formula	space group	system	measured	theory	remark	result
orthorhombic Na3TlNi4F12	#38	-	-	DFT (r2SCAN)	-	largest spin moment on one atom 1.740 μB
monoclinic Mg5ZnO6	#12	-3.6% uniaxial strain along [100]	-	DFT-PBEsol	-	mean electron effective mass 0.33 electron masses
monoclinic ScYSi2O7	#5	on the lattice of ScInSi2O7	-	DFT-PBE	without LO-TO splitting	highest zone-center phonon frequency 1044 cm⁻¹
tetragonal LiNaO	#129	-	-	PBE0@PBE	-	calculated band gap 5.7 eV
KScPb2O6	Amm2	at 4 GPa	-	DFT (r2SCAN)	-	longest distance from Pb to its first shell of neighbours 2.211 Å; change in volume -3.770 %
RuNiSi2	P21	-3% uniaxial strain along [001]	-	MACE-MPA-0 (machine-learned potential)	-	energy relative to the unstrained cell 7.194 meV/atom; uniaxial stress, positive in tension -6.447 GPa
GaAl3O6	Pm	-	-	SevenNet-l3i5 (machine-learned potential)	-	volume 14 Å³ per atom
GeSb2Te4	-	sheet	-	DFT (r2SCAN)	doubtful: it includes the strain energy of another functional's geometry	formation energy -0.1 eV per atom
rhombohedral Cd2Zn5O7	#160	-	-	vdW-DF-cx	-	formation energy -1.5 eV per atom
cubic K2Te	#225	+4.5% shear strain between [001] and [110]	-	AM05	-	mean electron effective mass 0.31 electron masses
tetragonal BaSrTi2O6	#123	at 3 GPa	BaSrTi2O6 (alloy, Pm-3m): smallest direct gap = 3.96 eV (film, optical transmittance)	DFT (r2SCAN)	-	calculated smallest direct gap 2.425 eV
tetragonal CuNa2SbI6	#83	-	-	PET-MAD-S 1.6 (machine-learned potential)	-	shear modulus (Hill average) 6.75 GPa; Young's modulus (Hill average) 18.52 GPa; elastic constant C11 30.33 GPa; elastic constant C12 22.38 GPa; elastic constant C13 16.02 GPa; elastic constant C33 50.49 GPa
tetragonal Bi2CoNiO6	#99	-2% uniaxial strain along [001]	-	rev-vdW-DF2	-	lattice constant a 3.728 Å; lattice constant c 8.258 Å; density 9.140 g/cm³; mean distance to the nearest neighbour 1.983 Å; shortest distance from Co to its first shell of neighbours 1.832 Å; longest distance from Co to its first shell of neighbours 1.886 Å
rhombohedral LuCoMnO4	#160	-	-	AM05	doubtful	density of states within about 0.2 eV of the Fermi level 0.431 states/eV per atom; spin polarisation near the Fermi level -81.68 %
CdPt3	Pm-3m	on the lattice of MnPt3	-	DFT-PBE	-	density of states within about 0.2 eV of the Fermi level 0.851 states/eV per atom; mean Fermi velocity 4.611 10⁵ m/s; shear modulus (Hill average) 80.47 GPa; Young's modulus (Hill average) 221.5 GPa; elastic constant C12 266.6 GPa; elastic constant C44 114.5 GPa
tetragonal SrTiO3	I4/mcm	-1% biaxial strain in the (001) plane	unstrained SrTiO3 (I4/mcm): electron mass = 1.5 m_e (single crystal, quantum oscillations)	GLLB-SC	doubtful	mean electron effective mass 0.82 electron masses
trigonal Ge3C	#156	-	-	DFT-PBE	-	lowest optical phonon at the zone centre (negative if imaginary) 66.60 cm⁻¹
hexagonal MgS	#186	+2% biaxial strain in the (0001) plane, other dimensions held	-	B3LYP	-	calculated smallest direct gap 4.715 eV
ZnSiTe3	R3c	-	-	DFT-PBE	-	volume 27 Å³ per atom
monoclinic Hf2Ti3VN6	#8	-	-	PET-OMAD-S (machine-learned potential)	-	lowest optical phonon at the zone centre (negative if imaginary) 123.4 cm⁻¹
La2AlAs3	P-6m2	-	-	PBE+SOC	-	density of states within about 0.2 eV of the Fermi level 0.492 states/eV per atom
orthorhombic TaV2WO8	#35	-	-	DFT-PBEsol	not the ground state	calculated band gap 0.0 eV
beta′-AgCd	-	-	-	DFT (LDA)	-	density of states within about 0.2 eV of the Fermi level 0.236 states/eV per atom; mean Fermi velocity 15.02 10⁵ m/s
rhombohedral CrGeTe3	#148	-	band gap = 0.6 eV (indirect, approximate)	rev-vdW-DF2	-	calculated band gap 0.2 eV